Calculated properties

At the r2SCAN+rVV10 level, half-Heusler TaIrSn shows an average electron effective mass of 0.32 m_e.
At the G0W0@r2SCAN level, RbHClF (#31) shows a smallest direct quasiparticle gap from G0W0 on top of r2SCAN of 8.99 eV and a minimum direct gap minus fundamental gap from G0W0 on top of r2SCAN of 0.00 eV.
According to r2SCAN+rVV10, an upper bound, KH2AsO4 (Fdd2) has an energy gain from the polar distortion of 10.0 meV atom⁻¹ and a polarisation reversal barrier of 10.0 meV atom⁻¹.
According to r2SCAN+rVV10, Cs2RbCdI4Cl (I4/mcm) has a calculated smallest direct gap of 3.74 eV.
At the PBEsol level, Ti4Pt3 (#123) (wavelength: 633, thickness: 10) shows a chroma √(a*² + b*²) of 7, a solar absorptance of a flat surface of 37 %, a luminous transmittance in daylight (10 nm film) of 28 %, a bandwidth of hyperbolic dispersion of 0.00 eV and an absolute reflectance anisotropy between polarizations at 633 nm of 2 points.
At the r2SCAN level, LuAgS2 (#160) shows a formation energy from the elements of -1.49 eV atom⁻¹.
At the r2SCAN, from the optical spectrum level, NaCa2MgPd2Cd4 (#127) shows a plasma frequency of the conduction electrons of 4.51 eV.
According to r2SCAN, CsTaF6 (#148) has a theoretical density of 4.89 g/cm³, a decomposition energy (negative if stable) of -64 meV atom⁻¹ and a cohesive energy of 5.28 eV atom⁻¹.
According to r2SCAN+rVV10, Sr2HgSn (#225) has a magnetic moment per atom of 0.00 μB/atom.
According to PBEsol, Reuss's bound at 300 K, LuPO4 (#63) has a Reuss lower bound on the bulk modulus at T = 300 K from GGA-PBEsol of 121 GPa. In experiments on LuPO4 (I41/amd), the bulk modulus is 169.3 GPa (Hill average of elastic constants measured by Brillouin scattering).
At the r2SCAN+rVV10 level, Pt2TeCl2 (#72) shows a formation energy from the elements of -0.50 eV atom⁻¹.
According to r2SCAN, ordered Na0.5Li0.5Br (#26) has a formation energy from the elements of -1.72 eV atom⁻¹.
At the r2SCAN level, KHCl2 (#58) shows a magnetic moment per atom of 0.00 μB/atom.
At the r2SCAN, of the electrons alone, at long wavelengths level, LiPF6 (#14) shows a birefringence of 0.001 and a refraction index of 1.362.
According to r2SCAN+D4, Ga4P3HS (#31) has an average volume per atom of 20.3 A^3/atom.
According to HSE06, PbO (#225) has a magnetic moment per atom of 0.00 μB/atom.